* VCr2 (Fd-3m): DFT-HSE06 formation energy 0.78 eV/atom
* V3Rh2Pt (P4/mmm): r2SCAN+SOC formation energy -0.47 eV/atom
* rhombohedral BaCaBiSbO6 (R3): PBEsol+D3(BJ) formation energy -2.23 eV/atom
* hexagonal Nb4Se3S (P-6m2): DFT-PBEsol formation energy -0.80 eV/atom
* In3BP4 (P-4m2): optB86b-vdW (remark: doubtful: it includes the strain energy of another functional's geometry) formation energy 0.03 eV/atom
* Ti2AlSn (I-4m2): DFT-PBEsol formation energy -0.40 eV/atom
* Hf4CN3 (Pm-3m): SevenNet-l3i5 (machine-learned potential) formation energy -1.64 eV/atom
* tetragonal MgHgSn2P4 (I-4): PET-MAD-S 1.6 (machine-learned potential) formation energy -0.21 eV/atom
* orthorhombic HfTaB4 (Immm): optB86b-vdW formation energy -0.87 eV/atom
* rhombohedral WTi2TaC4 (R3m): DFT-HSE06 (remark: doubtful: it includes the strain energy of another functional's geometry) formation energy -0.68 eV/atom
* tetragonal Ti2WSi2 (P4/mbm): AM05 formation energy -0.77 eV/atom
* tetragonal W3VGeSi7 (P4mm): rVV10 formation energy -0.17 eV/atom
* hexagonal YAuSi (P-6m2): RPA@r2SCAN (remark: doubtful: it includes the strain energy of another functional's geometry) formation energy -0.81 eV/atom
* cubic La3CoSb (Pm-3m): DFT-r2SCAN formation energy -0.59 eV/atom
* monoclinic PbSbO2Br (P21/m): DFT-r2SCAN formation energy -1.36 eV/atom
* tetragonal Mg4Pd3In (P4/mmm): DFT-HSE06 formation energy -0.68 eV/atom
* orthorhombic Li2TiO3 (lithium metatitanate) (Cmmm): DFT-PBEsol formation energy -2.68 eV/atom; vs observed: Li2TiO3 (C2/c): formation enthalpy -1671 kJ/mol (298.15 K, National Bureau of Standards selected value)
* monoclinic SiPtO4 (P2/m): AM05 formation energy -1.58 eV/atom
* trigonal NbHfC (P3m1): DFT-HSE06 (remark: doubtful: it includes the strain energy of another functional's geometry) formation energy -0.66 eV/atom
* orthorhombic Ti2GeSi3 (Pmm2): BEEF-vdW formation energy -0.31 eV/atom
* RhPSe (P213): PET-OMAD-S (machine-learned potential) formation energy -0.72 eV/atom
* orthorhombic Cu2CdGeS2Se2 (Fmm2): PET-MAD-S 1.6 (machine-learned potential) formation energy -0.48 eV/atom
* rhombohedral Ti2PtAl3 (R-3m): DFT-PBEsol formation energy -0.66 eV/atom
* MgTaIr2 (I4/mmm): OFR2 formation energy -0.62 eV/atom
* tetragonal TaIr2Cu (I4/mmm): DFT-r2SCAN formation energy -0.49 eV/atom
* rhombohedral Zn3CdSSe3 (R3m): DFT-PBEsol formation energy -0.44 eV/atom
* monoclinic Fr3Cs3H2Br4 (C2/m): DFT-r2SCAN formation energy -1.45 eV/atom
* Be4IrIn (F-43m): DFT-PBEsol formation energy -0.25 eV/atom
* CdZn4STe4 (Imm2): DFT-PBEsol formation energy -0.46 eV/atom
* Al4NP2Sb (P3m1): MS-PBEl formation energy -0.38 eV/atom
* rhombohedral YZrFeAl3 (R3m): AM05 formation energy -0.40 eV/atom
* hexagonal Tl3CO3F (P63/m): DFT-HSE06 formation energy -1.29 eV/atom